DFT results

Calculations on Sn2InSbSe5 (space group Cmc21, no. 36) with rVV10 (remark: without LO-TO splitting) yield a highest phonon wavenumber at q = 0 (without LO–TO splitting) of 225 cm-1. Calculations on high-pressure delta-V2O5 with SevenNet-0+D3(BJ) (machine-learned potential) yield a mean atomic volume of 10.4 Å3/atom. Experiment gives V2O5 (Pmmn) a volume of 12.91 Å³/atom (diffraction).